Simulation summary

compound	symmetry	system	functional	remark	result	observed
CuInSTe(010) surface	Cc, monoclinic	slab thickness = 12.4 Å	r2SCAN+rVV10	-	surface energy σ 0.5 J/m^2	-
RhCoCuAl3(010) surface	Amm2, orthorhombic	slab thickness = 10.4 Å	LDA	-	density of states within about 0.2 eV of the Fermi energy 0.514 states/eV per atom	-
HRhS2	Pmn2_1, orthorhombic	two-dimensional crystal, number of layers: 3	rVV10	-	cleaving energy 0.4 J/m^2	-
Li4Sr4BiSb3	I4mm, tetragonal	-	HSE12	-	polycrystalline longitudinal elastic wave velocity v_l 3.825 km s⁻¹; shear sound speed (polycrystalline) 2.324 km s⁻¹; Debye temperature derived from elastic moduli 251.7 K	-
YSc4AlN6	P2/m	neutral N vacancy (site 4 of 4), 24-atom cell, from the pure elements	PBEsol	-	formation energy 3.8 eV	-
barium nitride hydride(11-20) surface	P-3m1, trigonal	slab thickness = 7.7 Å	PBEsol	-	surface energy σ 0.5 J/m^2	-
cinnabar-type mercury(II) oxide	-	-	SOGGA11-X	-	computed largest energy gap near the Fermi level 4.308 eV; computed gap between the highest occupied and lowest unoccupied levels 4.308 eV	HgO (Pnma): band gap 2.2 eV (at an unstated temperature)
YNi4Sn6(001) surface	I-42m, tetragonal	slab thickness = 9.3 Å	r2SCAN+rVV10	-	surface energy σ 0.8 J/m^2	-
NbRu2Ni	P4/mmm, tetragonal	tantalum replacing niobium, substitution level 1/8	r2SCAN+SOC	doubtful: it includes the strain energy of another functional's geometry	ΔE_sub -0.2 eV	-
V4Ru8Ga3Si	Pmmm, orthorhombic	-	r2SCAN	-	avg. distance from Si to its 8 NNs 2.568 angstrom	-
V2WMo2(0001) surface	R-3m, rhombohedral	slab thickness = 4.4 Å	MS-B86bl	-	E_vac − E_F 3.5 eV	-
WReSeS3	-	two-dimensional crystal	PBEsol	doubtful	E_vac − E_F 4.2 eV	-
Y2Pd2Au	P4/mbm	(100) surface, 11.1 Å film	r2SCAN	doubtful	density of states within about 0.2 eV of the Fermi energy 0.560 states/eV per atom	-
SrPbHf2O6	Cm, monoclinic	-	MGGAC	-	hole conductivity effective mass (directional harmonic mean) 1.652 m_0	-
BaYCo4P4	P4/mmm, tetragonal	neutral nitrogen interstitial defect, 40-atom host supercell	LDA	doubtful: the cells may be in different spin or electronic states, so their differences needn't come from the stated change	density of states within about 0.4 eV of the Fermi energy 0.739 states/eV per atom	-
InCoSb	F-43m, cubic	neutral indium-site vacancy, 24-atom host supercell	rev-vdW-DF2	-	density of states within about 0.4 eV of the Fermi energy 0.864 states/eV per atom	-
Cd8S7Se	Pmm2	neutral S-on-Cd antisite (site 5 of 6), 32-atom cell	r2SCAN	-	mean radial shift ⟨Δr⟩ of the defect's first neighbours (negative if inward) 0.000 angstrom; largest displacement of a host atom 0.435 angstrom	-
Ru3Sn7	Im-3m, cubic	osmium replacing ruthenium, substitution level 1/12	LDA	-	computed gap between the highest occupied and lowest unoccupied levels 0.000 eV	-
Ti3W4	Fmm2, orthorhombic	-	HSE06	doubtful: it includes the strain energy of another functional's geometry	enthalpy of formation 0.1 eV atom⁻¹	-
Ca4Pd2CuAgP4	Imm2, orthorhombic	-	PET-OMat-S (machine-learned potential)	-	average volume per atom 20 A^3/atom	-
TaPt2Ni	Pmmn	(100) surface, 8.8 Å film	HSE06	-	E_vac − E_F 5.0 eV	-
hexagonal gallium sesquisulfide	-	selenium replacing gallium (site 1 of 2), substitution level 1/12	LDA	doubtful: the moment doesn't fit the electron count, so bands are partly filled on this k-mesh	computed largest energy gap near the Fermi level 1.125 eV; computed gap between the highest occupied and lowest unoccupied levels 0.000 eV	undoped Ga2S3 (α): band gap 3.42 eV (77 K, transmission and reflectivity)
SrCuPtGe2(100) surface	I-4m2, tetragonal	slab thickness = 10.7 Å	r2SCAN	doubtful	density of states within about 0.2 eV of the Fermi energy 0.452 states/eV per atom	-
2H ε-gallium(II) selenide	-	hafnium replacing gallium (site 1 of 2), substitution level 1/16	r2SCAN+D3(BJ)	-	lattice parameter along the a axis 3.781 angstrom; length of lattice vector c 16.07 angstrom; ⟨d_NN⟩ (dopant site, 4-fold coordination) 2.556 angstrom; volume change per atom 1.333 %	-